Computed values

Formula  Space group  System  experiment  Method  Remark  Result
Ba₂LaRuO₆  P1̄, no. 2  +0.5% biaxial strain parallel to (100)  -  rev-vdW-DF2  not the ground state  net magnetic moment μ 0.30 Bohr magnetons per atom
AlSi₂HS  P3m1, no. 156  lattice parameters set to GaSi₂HS values  -  HSE06 hybrid DFT  -  calculated smallest valence-to-conduction band gap at the same k-point 2.226 eV
Al4PAs2Sb  P-42m  -  -  mBJ  -  CBM effective mass 0.26 m0
AgNi₅  Cmmm, no. 65  -  -  DFT-LDA  -  DOS near EF (about ±0.4 eV) 1.605 states/eV per atom; spin polarization near EF -54.46 %; largest on-site spin moment 0.536 Bohr magnetons
B₈P₅Sb₃  Pm, no. 6  -  -  PET-OMAD-S (machine-learned potential)  -  V/N 13.7 Å^3/atom
W₄AlC  I422, no. 97  -  -  r2SCAN meta-GGA  doubtful: the cell and its end members may not have kept one structure  energy relative to the composition-weighted average of W₂Al and W₂C in their I4/mcm forms 184.2 meV per atom
Sr₂CaMoO₆  C2/m, no. 12  -  -  HSE06 hybrid DFT  -  mean Sr-site bond distance (CN = 12) 2.923 Å
Ba₂Zn₂SiAl  P6̄m2, no. 187  -  -  HSE06 hybrid DFT  doubtful: it includes the strain energy of another functional's geometry  heat of formation -0.28 eV atom⁻¹
KTl₂TaO₄  Cm, no. 8  -1.5% equibiaxial strain in (001), other strain components zero  -  DFT (PBEsol)  without LO-TO splitting  ω_max(Γ) 839 cm^-1
K₂Cd₂OSe₂  C2/m, no. 12  -  -  r²SCAN+rVV10  -  V/N 24.6 Å^3/atom
2H-InAs  -  uniaxially strained by +2% along [112̄0]  InAs (P63mc): highest zone-centre phonon = 217.2 cm⁻¹ (nanostructure, 78 K, Raman scattering)  vdW-DF3-opt2  without LO-TO splitting  ω_max(Γ) 203 cm^-1
Ta₂HfSiC₄  P3m1, no. 156  -  -  DFT (PBEsol)  -  lowest zone-center optical phonon frequency (negative if imaginary) 42.41 cm^-1
GaAl₃As₄  P3m1, no. 156  -  -  r2SCAN meta-GGA  -  heat of formation -0.58 eV atom⁻¹
TiSn  P63/mmc  -  -  PBEsol+DMFT  -  largest long-lived d-shell local moment in the paramagnetic state 0.113 Bohr magnetons; max. instantaneous d moment 1.600 Bohr magnetons; mass enhancement factor 1.189
Sc₂HfLi  P4/mmm, no. 123  -  -  r²SCAN+SOC  -  DOS near EF (about ±0.2 eV) 1.106 states/eV per atom
Ni2AuSn  Fm-3m  -  -  r2SCAN meta-GGA  -  DOS near EF (about ±0.2 eV) 0.502 states/eV per atom; average band velocity magnitude at EF 7.034 10⁵ m/s; modulus of rigidity (Hill average) 28.73 GPa; modulus of elasticity (Hill average) 81.53 GPa; elastic stiffness constant C11 174.9 GPa; elastic stiffness constant C12 163.5 GPa
Cu3AsS4  I-42m  -  -  PET-OMAD-S (machine-learned potential)  without LO-TO splitting  ω_max(Γ) 324 cm^-1
KGaGeS₄  I4̄, no. 82  -  -  DFT-LDA  -  CBM effective mass 0.39 m0
MnHfF6  R-3  -  -  AM05  -  heat of formation -3.24 eV atom⁻¹
W₆PtGa  Pm3̄, no. 200  -  -  PET-OMat-S (machine-learned potential)  -  vL (polycrystal) 4.697 km/s; transverse sound velocity vt of the polycrystalline aggregate 2.400 km/s; θD^el 318.7 K
NaK₂Br₃  I4/mmm, no. 139  -  -  r2SCAN meta-GGA  -  lowest zone-center optical phonon frequency (negative if imaginary) 38.14 cm^-1; ⟨ε∞⟩ 2.522; n_avg (long-wavelength limit, mean over directions) 1.588; extraordinary minus ordinary refractive index -0.002
Mg₃Zn₃GeO₈  C2/m, no. 12  -  -  r2SCAN meta-GGA  -  V/N 10.0 Å^3/atom
In₃GaTe₄  R3m, no. 160  -  -  r²SCAN+D3(BJ)  -  V/N 34.5 Å^3/atom
LiCd₂GaS₄  I4̄2m, no. 121  +1.5% biaxial strain parallel to (001)  -  TASK  -  calculated smallest valence-to-conduction band gap at the same k-point 3.566 eV